DFT results

compound & symmetry & system & method & remark & result & experiment \\
\hline
rhombohedral Ag$_3$SmTe$_3$ & No. 148 & - & HSE & 4f levels left out & theoretical smallest valence-to-conduction band separation at the same k-point 1.77 eV; theoretical fundamental gap including spin–orbit effects 1.45 eV & - \\
Sc4In2O9 & P-3c1 & - & r2SCANh & - & net magnetic moment μ 0.00 μB/atom & - \\
orthorhombic Li$_2$Mn$_2$O$_7$Si$_2$ & No. 40 & - & r2SCAN+U+rVV10 & - & E$_{form}$ -2.62 eV per atom & - \\
(001)-oriented stannite-type copper cobalt tin sulfide surface & - & - & r²SCAN & may be polar & surface formation energy 1.00 J/m2 & - \\
NaCu3TiSe4 & P-43m & - & HSE & - & theoretical band gap E$_g$ 2.40 eV & - \\
Ga5As3Se3 & Cm & - & r2SCAN+rVV10 & - & modulus of elasticity in shear 35 GPa; Young's modulus E 86 GPa & - \\
HfTiN & Pmn21 & - & anisotropic Eliashberg theory in r2SCAN & - & r2SCAN superconducting critical temperature from the anisotropic Eliashberg equations 1.2 K & - \\
wurtsalt N$_2$ZnZr & - & - & r²SCAN & - & maximum directional lattice thermal conductivity at 300 K from the Boltzmann transport equation with r2SCAN 8.25 W/(m K) & - \\
monoclinic Hf$_4$LiTe$_8$ & No. 12 & - & r²SCAN & - & modulus of elasticity in shear 20 GPa; Young's modulus E 47 GPa & - \\
(011)-oriented monoclinic ClIn$_5$S$_5$ surface & No. 11 & - & r²SCAN & - & surface formation energy 0.39 J/m2 & - \\
orthorhombic O$_3$Sn$_2$Sr & No. 62 & - & HSE06, on the structure from r2SCAN+rVV10, of the electrons alone, at long wavelengths & - & birefringence at the HSE06 level 0.041; HSE06 refractive index 2.218 & - \\
ZrMo2O8 & Pmn21 & - & HSE & - & theoretical smallest valence-to-conduction band separation at the same k-point 4.78 eV; theoretical fundamental gap including spin–orbit effects 4.63 eV & - \\
tetragonal Se$_4$SiZn$_2$ & No. 121 & - & r2SCAN+rVV10 & - & atomic volume 23.5 Å^3/atom & - \\
rhombohedral Al$_2$Te$_6$Zn$_3$ & No. 146 & - & r²SCAN & - & ε(0) 9.9 & - \\
cubic Pb$_3$SnTe$_4$ & No. 221 & - & r2SCAN+rVV10 & - & atomic volume 33.6 Å^3/atom & - \\
monoclinic LaMgO$_6$RuSr & No. 7 & - & HSE & - & theoretical band gap E$_g$ 2.48 eV & - \\
zavaritskite (bismuth oxyfluoride) & - & gap: HSE06, wavelength: 589, thickness: 500 & HSE06 (with r2SCAN's spin-orbit coupling added) & - & theoretical fundamental gap including spin–orbit effects 4.04 eV; theoretical band gap indirectness with SOC (E$_{dir}$ − E$_g$) 0.00 eV & band gap = 3.6 eV (approximate value) \\
tetragonal lithium hydroxide (LiOH) & No. 129 & - & r²SCAN & - & modulus of elasticity in shear 10 GPa; Young's modulus E 26 GPa & - \\
HgZnSeS & R3m & temperature: 300 & HSE & - & largest principal value of the lattice thermal conductivity tensor at 300 K (HSE06, phonon BTE) 1.68 W/(m K); directionally averaged lattice thermal conductivity κ$_L$ of the isotopically pure crystal at 300 K from the HSE06 phonon BTE 1.58 W/(m K); 4ph share of the total scattering rate of heat-carrying phonons at 300 K (HSE06 phonon BTE) 32.0 %; phonon mean free path at 50% cumulative lattice thermal conductivity at 300 K (BTE, HSE06) 11.0 nm; 300 K lattice thermal conductivity (LTC) along a from the Peierls–Boltzmann equation using HSE06 1.68 W/(m K); HSE06 phonon thermal conductivity in the b direction at 300 K from Boltzmann transport theory 1.68 W/(m K) & - \\
tetragonal BCuS$_2$ & No. 122 & - & HSE & - & largest principal value of the lattice thermal conductivity tensor at 300 K (HSE06, phonon BTE) 12.04 W/(m K) & - \\
rhombohedral LaAlO3 & R-3c & - & HSE & - & 300 K lattice thermal conductivity (LTC) along a from the Peierls–Boltzmann equation using HSE06 8.07 W/(m K); HSE06 phonon thermal conductivity in the b direction at 300 K from Boltzmann transport theory 8.07 W/(m K); HSE06 lattice thermal conductivity κ$_{lat}$ in the c direction at 300 K from the phonon Boltzmann equation 10.72 W/(m K); phonon mean free path at 50% cumulative lattice thermal conductivity at 300 K (BTE, HSE06) 3.8 nm; directionally averaged lattice thermal conductivity κ$_L$ of the isotopically pure crystal at 300 K from the HSE06 phonon BTE 8.96 W/(m K); 4ph share of the total scattering rate of heat-carrying phonons at 300 K (HSE06 phonon BTE) 9.9 % & thermal conductivity = 0.32 W/(cm K) (single crystal, substrate at superconducting YBCO bolometer operating temperature), thermal conductivity = 9 W/(m K) (295 K) \\
OsGe & P213 & (110) surface & r²SCAN & - & surface formation energy 1.78 J/m2 & - \\
rhombohedral Ag$_2$Cl$_6$Sn & No. 148 & - & Boltzmann equation in r2SCAN+rVV10 & relaxed again to a c axis 15% shorter than its try's & average frequency-normalised phonon linewidth at 300 K (Boltzmann transport, r2SCAN) 13.20 % & - \\
Sr2CaMoO6 & I4/m & - & r2SCAN+rVV10 & - & density ρ 4.97 g/cc; E$_{compound}$ − E$_{competing}$ phases 16 meV atom⁻¹; cohesive energy E$_c$ 5.89 eV per atom & - \\